DFT results

[our DFT code (r²SCAN)] CdTe, doped with 10^18.3 cm⁻³ Li and 10^17 cm⁻³ Cl, grown at 625 °C with anion share 0.8 (remark: in holes, at the solubility limit): common logarithm of the doping limit per cubic centimetre = 17.69
[our DFT code (PBEsol)] TiN: the TiN(001) surface with 1 O and 2 H added, and 1 Ti removed, structure be2792: E − E_initial = -0.77 eV
[VASP (PBEsol)] AlSb doped to 10^19 cm⁻³ with carbon and heat-treated at 450 °C following growth at 600 °C in 10^−1 bar of hydrogen with the anion chemical potential a fraction 0.5 of the way from the anion-poor to the anion-rich limit: common logarithm of the number of holes per cubic centimeter = 19.00, decimal logarithm of the compensation charge density in cm⁻³ = 13.58, dopant chemical potential relative to saturation = 1.02 eV
[DFT-r2SCAN] HfPSe(001) surface (Pnma): vacuum work function = 4.89 eV
[VASP (PBEsol)] GaP grown at 620 °C (anion share 0.8) with Zn at a doping level of 10^16.8 cm⁻³: common logarithm of the number of holes per cubic centimeter = 16.78, solid solubility as log10(atoms/cm³) = 19.42, dopant chemical potential relative to saturation = -0.872 eV
[our DFT code (PBEsol)] In2O3: In2O3 with 1 N, 2 O and 1 H added, structure e0184d: E − E_initial = 0.04 eV
[DFT-r2SCAN] Ni₂TaGa (Fm-3m): ΔE_f = -0.37 eV/atom
[DFT-r2SCAN] alpha-Pb₃V₂O₈: V/N = 15.3 Å^3/atom [experimental value: Pb3V2O8 (R-3m): volume 16.27 Å³/atom (diffraction)]
[DFT-r2SCAN] Hf₂CuSi₄ (Cmcm): ΔE_f = -0.52 eV/atom
[DFT-PBE] BaPb(010) surface (Cmcm): γ_surf = 0.23 J/m2
[VASP (RPBE)] Ag3Pd/Pd(111) at +2% strain, 150 °C: lowest ΔE for place exchange with the second layer = 0.09 eV, energy of adsorption of CO on the surface = -1.27 eV, CO–metal stretching vibration frequency in the atop geometry = 438 cm-1, ν(C–O) of atop CO = 2040 cm-1
[r²SCAN+rVV10] ferroelastic Pb₃(PO₄)₂(100) surface, against: CdTe: semilocal ionization energy = 5.60 eV, CBM depth below vacuum (semi-local functional) = 1.62 eV
[DFT-r2SCAN] CaPd₆Bi (Pmma): ΔE_f = -0.39 eV/atom
[r²SCAN+rVV10] PdTl₂(111) surface (Fm-3m): vacuum work function = 3.85 eV
[VASP (PBEsol with hybrid band edges)] SnSe grown at 495 °C (anion share 1) with Na at a doping level of 10^18.95 cm⁻³: common logarithm of the number of holes per cubic centimeter = 19.18, decimal logarithm of the compensation charge density in cm⁻³ = 14.07, solid solubility as log10(atoms/cm³) = 20.04, dopant chemical potential relative to saturation = -0.324 eV
[DFT-HSE06] defect chalcopyrite ZnGa₂Te₄: theoretical min. direct gap = 1.99 eV [experimental value: band gap 1.35 eV (defect chalcopyrite, 298 K, structure assignment uncertain)]